Task: estimate the r2SCAN meta-GGA result for a rhombohedral lutetia(0001) slab (R-3c, No. 167) (9.8 Å thick film).
Answer: calculated energy gap 2.40 eV
In experiments on bulk Lu2O3 (Ia-3), the band gap is 5.79 eV (optical spectra).

Task: estimate the HSE06 hybrid DFT result for the (010) surface of Sc3GeTe2 (Fddd) (8.5 Å film).
Answer: calculated energy gap 0.00 eV

Q: What does HSE06 hybrid DFT give for a hexagonal Al₃Ga₂CuY₃(10-10) slab (P-62m, No. 189) (17.9 Å thick film)?
A: The calculated energy gap is 0.00 eV.

Q: What does HSE06 hybrid DFT give for a tetragonal Ag₃Au₄Pd(100) slab (I4/mmm, No. 139) (10.1 Å thick film)?
A: The calculated energy gap is 0.00 eV.